HSE06 hybrid DFT predicts that Ca8BiSb5 (No. 82) has a calculated band gap Eg of 0.00 eV.
HSE06 hybrid DFT gives DyCdInCl6 (No. 163) (remark: 4f levels left out) a calculated band gap Eg of 3.77 eV.
HSE06 hybrid DFT predicts that Ba3PbO4 (No. 12) has a calculated band gap Eg of 3.11 eV.
HSE06 hybrid DFT predicts that C18H16Cl4N2O2 (P-1) has a calculated band gap Eg of 2.51 eV.
HSE06 hybrid DFT predicts that Ba4Cu2Sc2O9 (No. 69) has a calculated band gap Eg of 2.35 eV.
HSE06 hybrid DFT gives K6CuF12 (No. 148) a calculated band gap Eg of 3.02 eV.
HSE06 hybrid DFT gives C3H6BrLiN2 (P21/c) a calculated band gap Eg of 5.82 eV.
HSE06 hybrid DFT predicts that WTe3O12 (No. 2) has a calculated band gap Eg of 3.51 eV.
r2SCAN meta-GGA predicts that Ac2AuAs2O (No. 12) has a calculated band gap Eg of 0.18 eV.
r²SCAN+rVV10 predicts that Na2AgBr3 (No. 71) has a calculated band gap Eg of 2.75 eV.
HSE06 hybrid DFT gives Ca2MnSb2 (No. 36) a calculated band gap Eg of 1.11 eV.
HSE06 hybrid DFT gives cubic perovskite EuTiO3 a calculated band gap Eg of 0.62 eV.
HSE06 hybrid DFT predicts that Na2FeCl2F4 (C2/m) has a calculated band gap Eg of 2.41 eV.
HSE06 hybrid DFT gives Y3AlTe6 (No. 36) a calculated band gap Eg of 1.69 eV.
HSE06 hybrid DFT predicts that UNp2TaN4 (No. 10) has a calculated band gap Eg of 0.00 eV.
HSE06 hybrid DFT predicts that C12H8N2O4S (No. 15) has a calculated band gap Eg of 2.62 eV.
HSE06 hybrid DFT predicts that NaLi3CrSbO6 (No. 5) has a calculated band gap Eg of 4.75 eV.
r2SCAN meta-GGA predicts that Ca2Rh3IrSi4 (No. 115) has a calculated band gap Eg of 0.00 eV.
HSE06 hybrid DFT gives BaCaMo2O8 (No. 119) a calculated band gap Eg of 5.33 eV.
r2SCAN meta-GGA predicts that RhPd3Pt4 (I4/mmm) has a calculated band gap Eg of 0.00 eV.
HSE06 hybrid DFT gives NaLiCoO3 (No. 15) a calculated band gap Eg of 2.27 eV.
HSE06 hybrid DFT gives Sm2As4O9 (No. 2) (remark: 4f levels left out) a calculated band gap Eg of 4.47 eV.
HSE06 hybrid DFT gives SrN (No. 12) a calculated band gap Eg of 0.97 eV.
HSE06 hybrid DFT predicts that Cs2TiW3O12 (No. 166) has a calculated band gap Eg of 3.85 eV. Experimentally, CsTi0.5W1.5O6 (alloy, Fd-3m) has a band gap of 3.5 eV (diffuse reflectance).
HSE06 hybrid DFT gives RbPaO2S (No. 99) a calculated band gap Eg of 3.43 eV.
HSE06 hybrid DFT gives K2Fe(SO4)2·2H2O (No. 2) a calculated band gap Eg of 4.34 eV.
r2SCAN meta-GGA gives ScZr2Ni4Ge4 (Immm) a calculated band gap Eg of 0.00 eV.
HSE06 hybrid DFT predicts that TlAsF6 (R-3) has a calculated band gap Eg of 6.25 eV.
HSE06 hybrid DFT gives Ag2SnTe3 (No. 36) a calculated band gap Eg of 0.61 eV. As measured, Ag2SnTe3 (phase not stated) has a band gap of 0.08 eV (electrical).
GW (G0W0 from r²SCAN) predicts that Zr2MoO6 (No. 2) has a calculated band gap Eg of 1.17 eV.
r2SCAN meta-GGA predicts that HfRhIr (No. 194) has a calculated band gap Eg of 0.00 eV.
HSE06 hybrid DFT gives Sr3BiN (P63/mmc) a calculated band gap Eg of 0.90 eV. Experimentally, Sr3BiN (Pm-3m) has an optical gap of 0.89 eV (at an unstated temperature, by diffuse reflectance, on a powder).